First-principles data

When the Mg-Hf-Cu-Zn compound MgHfCuZn [#216] is calculated with optB86b-vdW (remark: doubtful), the average DOS within approximately ±0.4 eV of the Fermi level is 0.376 states/eV per atom.
When the (001) surface of KSbF6 [Fm-3m] (13.6 Å film) is calculated with HSE06@PBE, the computed E$_{g}$ is 7.74 eV.
We ran r²SCAN on Hg$_{2}$ZnSTe$_{2}$(11$\bar{2}$0) [#156] (4.4 Å thick film) and found that its mean nearest-neighbour distance is 2.520 Å, its distance between the top and bottom atomic planes of the slab is 3.072 Å and its shortest interatomic contact is 2.266 Å.
We ran r²SCAN on Sc$_{4}$GaC$_{2}$Bi(11$\bar{2}$0) [#187] (5.0 Å thick film) and found that its work function φ is 3.51 eV.
When a neutral Te monovacancy (V$_{\mathrm{Te}}$) (site 3 of 3) in NbW$_{3}$Se$_{5}$Te$_{3}$ [#8] (24 atoms per supercell) is calculated with rVV10 (remark: doubtful: it relaxed to a cell whose proportions differ from the given one's by over 8%), the average DOS within approximately ±0.4 eV of the Fermi level is 0.408 states/eV per atom.
We ran PBEsol on the (11$\bar{2}$0) face of V-Cr compound V$_{3}$Cr$_{4}$ [#160] (10.1 Å thick film) and found that its E$_{surf}$ is 3.28 J/m2.
When the (100) surface of Na4InBr5 [I4/m] (9.6 Å film) is calculated with PET-MAD-S 1.6+D3(BJ) (machine-learned potential), the E$_{surf}$ is 0.25 J/m2.
When Ag-site Hg (Hg$_{\mathrm{Ag}}$) in lanthanum silver oxide La$_{2}$Ag$_{2}$O$_{5}$ [#12] (1 in every 8 substituted) is calculated with BEEF-vdW (remark: doubtful: it includes the strain energy of another functional's geometry), the energy of substitution is 0.16 eV.
We ran TM on Co-site Al (Al$_{\mathrm{Co}}$) in CsCl-type ScCo (1 in every 16 substituted) (remark: doubtful: the moment doesn't fit the electron count, so bands are partly filled on this k-mesh) and found that its total magnetization of the cell is 6.658 Bohr magnetons and its maximum spin magnetic moment on a single atom is 0.918 Bohr magnetons.
We ran HISS on the (100) face of lanthanum scandium rhodium silicide LaScRhSi$_{2}$ [#119] (8.3 Å thick film) and found that its average DOS within approximately ±0.2 eV of the Fermi level is 0.420 states/eV per atom.
When the zirconium sulfide ZrS$_{3}$ [#11] is calculated with rVV10, the volume per atom is 21.4 Å³/atom.
We ran r²SCAN on Ge substituting for Al in Ca3Al3Si2NbO14 [P321] (1 in 6) and found that its total magnetization of the cell is 1 Bohr magnetons and its maximum spin magnetic moment on a single atom is 0.240 Bohr magnetons.
When Pb3CdSeTe3 [Cm] is calculated with BEEF-vdW (remark: doubtful: it includes the strain energy of another functional's geometry), the heat of formation is -0.41 eV atom⁻¹.
We ran MS0 on the (110) face of Nb-Ru-Al compound Nb$_{2}$Ru$_{3}$Al [#123] (4.4 Å thick film) and found that its average DOS within approximately ±0.2 eV of the Fermi level is 0.802 states/eV per atom.
When Sc-site W (W$_{\mathrm{Sc}}$) in Y-Sc-Pt compound YSc$_{2}$Pt$_{9}$ [#123] (1 in every 4 substituted) is calculated with r²SCAN, the average DOS within approximately ±0.4 eV of the Fermi level is 0.475 states/eV per atom.
Experimentally, PtSi (Pnma) has a = 5.595, b = 3.603, c = 5.932 Å (diffraction, on the paper's own axes) and a density of 12.4 g/cm³ (300 K). When orthorhombic PtSi [#62] is calculated with r²SCAN, the length of lattice vector a is 5.622 Å, the cell length b is 3.612 Å, the c-axis length is 5.946 Å, the density is 12.28 g cm⁻³, the mean nearest-neighbour distance is 2.418 Å and the shortest interatomic contact is 2.418 Å.
We ran r²SCAN on Ta-site Hf (Hf$_{\mathrm{Ta}}$) in TaO$_{2}$F [#74] (1 in every 8 substituted) and found that its length of lattice vector a is 5.642 Å, its cell length b is 7.721 Å, its c-axis length is 5.654 Å, its average of the 6 shortest interatomic distances from the doping site is 2.034 Å and its ΔV/V (per-atom volumes) is 1.495 %.
When AgCd2BSe4 [I-4] is calculated with PBEsol, the volume per atom is 23.3 Å³/atom.
We ran r²SCAN on a (11$\bar{2}$0) slab of Fe-Pt-Au compound FePt$_{2}$Au (thickness t ≈ 8 Å) and found that its net magnetic moment μ is 1.00 μB/atom.
When Mo-site In (In$_{\mathrm{Mo}}$) (site 1 of 2) in beta′-MoO$_{3}$ (1 in every 8 substituted) is calculated with PBEsol+SOC, the maximum spin magnetic moment on a single atom is 0.559 Bohr magnetons and the largest single-atom μ$_{orb}$ (magnitude) is 0.006 Bohr magnetons.
We ran r²SCAN on the Cu-Al compound Cu$_{4}$Al$_{3}$ [#160] and found that its average DOS within approximately ±0.2 eV of the Fermi level is 0.214 states/eV per atom.
We ran HSE06 on neutral Hf on the Sn site (Hf$_{\mathrm{Sn}}$) in hafnium gold tin nitride Hf$_{4}$AuSnN$_{2}$ [#187] (32 atoms per supercell) and found that its average DOS within approximately ±0.4 eV of the Fermi level is 0.299 states/eV per atom.
When MgZn2-type KNa$_{2}$(10$\bar{1}$0) (6.3 Å thick film) is calculated with PET-OMAD-S (machine-learned potential), the E$_{surf}$ is 0.14 J/m2.
We ran PBEsol on FeNi2 [P-62m] and found that its isotropic aggregate V$_{S}$ is 2.990 km/s and its Debye temperature Θ$_{D}$ from the average sound velocity is 452.8 K.
When the cesium gold copper arsenide Cs$_{4}$AuCuAs$_{2}$ [#12] is calculated with CAM-B3LYP, the computed largest spacing between adjacent energy levels near the Fermi level is 4.184 eV and the computed ε(lowest unoccupied) − ε(highest occupied) is 4.184 eV.
We ran r²SCAN on neutral In on the Pd site (In$_{\mathrm{Pd}}$) (next to 6 In and 3 U) in U-Pd-In compound UPdIn [#157] (27 atoms per supercell) and found that its average DOS within approximately ±0.4 eV of the Fermi level is 1.038 states/eV per atom, its spin polarization P close to the Fermi level is 56.32 %, its total magnetization of the cell is 24.54 Bohr magnetons and its maximum spin magnetic moment on a single atom is 2.601 Bohr magnetons.
We ran SevenNet-0 (machine-learned potential) on the Mg-Y-Ag compound Mg$_{2}$YAg [#216] and found that its volume per atom is 22.8 Å³/atom.
When the (010) face of cesium palladium sulfide Cs$_{2}$PdS$_{2}$ [#71] (14.7 Å thick film) is calculated with PBEsol, the E$_{surf}$ is 0.45 J/m2.
When a neutral Sn monovacancy (V$_{\mathrm{Sn}}$) (site 2 of 4) in ordered SnS$_{1.25}$Te$_{0.75}$ [#6] (24 atoms per supercell) is calculated with r²SCAN+D3(BJ), the avg. 1NN radial relaxation around the defect (+ outward, − inward) is -0.306 Å and the largest displacement of a host atom is 2.576 Å.
We ran PET-MAD-S 1.6 (machine-learned potential) on Al4SbP3 [P-43m] and found that its bulk modulus is 68 GPa.
When a neutral O monovacancy (V$_{\mathrm{O}}$) in titanium indium oxide Ti$_{3}$InO [#63] (supercell size: 30 atoms, reference: pure elements) is calculated with optB88-vdW (remark: doubtful: it includes the strain energy of another functional's geometry), the defect formation enthalpy ΔH$_{f}$ is 6.54 eV.
We ran HSEsol on Hf$_{2}$Zr$_{4}$Pt$_{3}$AuNi$_{2}$Al$_{6}$ [#8] (remark: doubtful: the cell and its end members may not have kept one structure) and found that its mixing energy relative to HfZr$_{2}$Pt$_{2}$NiAl$_{3}$ and HfZr$_{2}$Au$_{2}$NiAl$_{3}$ in the Amm2 structure is 4.627 meV per atom.